Simulation summary

Calculations on K2CuAsCl6 (Fm-3m) with HSE03 yield a calculated bandgap energy of 1.22 eV. Calculations on a nanosheet of Ga₄TeSeS₂ with HSE06@PBE (remark: doubtful) yield an E_vac − E_VBM of 6.00 eV. Calculations on PdNi₂ (P3̄m1) with DFT (PBE) yield a lowest zone-center optical phonon frequency (negative if imaginary) of 87.49 cm-1. Calculations on GaBN₂ (R3m) (at 5 GPa) with DFT-LDA yield a lowest zone-center optical phonon frequency (negative if imaginary) of 264.0 cm-1. With revTPSS, we obtain for ZnInAl (P4mm) a density of states N(E) averaged over approximately E_F ± 0.2 eV of 0.357 states/eV per atom and a Fermi velocity averaged over the Fermi surface of 9.754 10⁵ m/s. Calculations on CaCu₂Si₂ (I4/mmm) with DFT (PBEsol) yield a ρλ product along [001] of 9.541 10⁻¹⁶ Ω m². With DFT (PBEsol), we obtain for Mg₂Zn₃O₅ (Imm2) (-4.5% uniaxial strain along [100], other dimensions held) a nearest-neighbor distance averaged over all atoms of 1.939 Å, a shortest O–neighbor distance in the first coordination shell of 1.930 Å and a d_max from O to its first coordination shell of 1.954 Å. With GFN1-xTB (tight binding), we obtain for AuCu₆ (R3̄m) (remark: without LO-TO splitting) a highest phonon wavenumber at q = 0 (without LO–TO splitting) of 156 cm-1. Calculations on GeSi₇ (Pm) (+4.5% shear strain between [010] and [100]) with GFN1-xTB (tight binding) yield an E(ε) − E(0) of 4.687 meV/atom and a shear stress of 1.490 GPa. With PBE+D3, we obtain for In₃GaSe₂S₂ (P3m1) a directional harmonic mean hole mass ⟨1/m_h*⟩⁻¹ of 0.288 m_0. Calculations on VWN₂ (P6̄m2) with PET-OMAD-S (machine-learned potential) yield a cell volume per atom of 9.3 Å3/atom. Calculations on 2H-stannic sulfide (P3̄m1) (-3.6% uniaxial strain along [1-100]) with GW (G₀W₀@LDA) yield a calculated bandgap energy of 1.93 eV. In experiments on unstrained SnS2 (P-3m1), the band gap is 2.28 eV (single crystal, XPS and inverse photoemission).